Calculated properties

formula; space group; method; remark; result; lab value
MnWO4; P2/c; AM05; -; "a-axis length 4.724 Å; b lattice parameter 5.721 Å; cell parameter along the c axis 4.968 Å; ∠(a, c) 91.13 deg"; a = 4.824, b = 5.75, c = 4.99 Å (on the paper's own axes)
Magnéli phase O9V5; -; vdW-DF2; -; V spin moment 1.29 μB; -
B2 ZrCo; Pm-3m; B3LYP; -; a-axis length 3.260 Å; a = 3.181 Å (diffraction)
Heusler GaMn2V; -; MS2; -; heat of formation -0.34 eV/atom; -
schafarzikite (FeO4Sb2); -; HSE06+D3; "D3 may have made this false; the highest polar mode's"; νTO(Γ) 724 1/cm; -
zinc-blende CdSe; #216; revTPSS; -; average volume per atom 29.0 Å^3/atom; CdSe (P63mc): volume = 28.05 Å³/atom (diffraction)
tetragonal CdP2; -; r²SCAN; -; "a-axis length 5.318 Å; cell parameter along the c axis 19.835 Å"; a = 5.277, c = 19.753 Å
alpha-P4S3; -; vdW-DF2; -; heat of formation -0.16 eV/atom; formation enthalpy = -154.4 kJ/mol (orthorhombic, 298 K)